Computed values

HSE06, on the structure from r2SCAN+U run on NiTeO4 [P2_1/c, no. 14] finished: electronic contribution to the relative permittivity at the HSE06 level = 4.30
HSE06, on the structure from r2SCAN run on ZrCu2SeS2 [C2/m, no. 12] finished: electronic contribution to the relative permittivity at the HSE06 level = 7.81
HSE06, on the structure from r2SCANh run on Ga2BP3O12 [P6_3/m, no. 176] finished: electronic contribution to the relative permittivity at the HSE06 level = 2.69
HSE06, on the structure from r2SCAN run on BiAsO4 [P2_1/c, no. 14] finished: electronic contribution to the relative permittivity at the HSE06 level = 4.33
HSE06, on the structure from r2SCAN run on BaY3F11 [P-1] finished: electronic contribution to the relative permittivity at the HSE06 level = 2.40
HSE06, on the structure from r2SCANh run on InCdAsS [R3m, no. 160] finished: electronic contribution to the relative permittivity at the HSE06 level = 7.89
HSE06, on the structure from r2SCAN+rVV10 run on karrooite (MgTi2O5) [Cmcm] finished: electronic contribution to the relative permittivity at the HSE06 level = 4.30
HSE06, on the structure from r2SCANh run on TiO2-II [Pbcn] finished: electronic contribution to the relative permittivity at the HSE06 level = 5.91; vs experiment: TiO2 (P42/mnm): electronic permittivity 6.34 (average over crystal directions)
HSE06, on the structure from r2SCAN run on NaScHfO4 [Pmc21] finished: electronic contribution to the relative permittivity at the HSE06 level = 3.64
HSE06, on the structure from r2SCAN run on Zn3V2O8 [Cmce] finished: electronic contribution to the relative permittivity at the HSE06 level = 4.22
HSE06, on the structure from r2SCAN run on YGd3O6 [R-3, no. 148] finished: electronic contribution to the relative permittivity at the HSE06 level = 3.68
HSE06, on the structure from r2SCAN+U run on wolframite-type MnMoO4 [P2/c] finished: electronic contribution to the relative permittivity at the HSE06 level = 5.53
HSE06, on the structure from r2SCAN+rVV10 run on chalcopyrite AlAgTe2 finished: electronic contribution to the relative permittivity at the HSE06 level = 7.19
HSE06, on the structure from r2SCAN run on Nb2ZnBa3O9 [P-3m1, no. 164] finished: electronic contribution to the relative permittivity at the HSE06 level = 4.45
HSE06, on the structure from B3LYP run on Zn2GeS4 [I-42m] finished: electronic contribution to the relative permittivity at the HSE06 level = 5.04
HSE06, on the structure from r2SCAN run on Gd2Ni2O5 [C2/c] finished: electronic contribution to the relative permittivity at the HSE06 level = 4.84
HSE06, on the structure from r2SCAN run on sapphire (Al2O3) finished: electronic contribution to the relative permittivity at the HSE06 level = 3.04; vs experiment: electronic permittivity 3.1 (single crystal, 300 K)
HSE06, on the structure from r2SCAN+U run on V2SrO6 [Pnma, no. 62] finished: electronic contribution to the relative permittivity at the HSE06 level = 4.04
HSE06, on the structure from r2SCAN+D4 run on α-GeSe [Pnma] finished: electronic contribution to the relative permittivity at the HSE06 level = 11.76
HSE06, on the structure from r2SCAN run on SnAl2O4 [Ama2, no. 40] finished: electronic contribution to the relative permittivity at the HSE06 level = 3.37
HSE06, on the structure from r2SCANh run on SnNb2O6 [C2/c] finished: electronic contribution to the relative permittivity at the HSE06 level = 5.71
HSE06, on the structure from r2SCAN run on InSr2F7 [P2_1/c, no. 14] finished: electronic contribution to the relative permittivity at the HSE06 level = 2.26
HSE06, on the structure from r2SCAN+rVV10 run on TiPb15O17 [Pmm2, no. 25] finished: electronic contribution to the relative permittivity at the HSE06 level = 5.80
HSE06, on the structure from r2SCAN run on ZrGeO4 [I41/amd] finished: electronic contribution to the relative permittivity at the HSE06 level = 3.92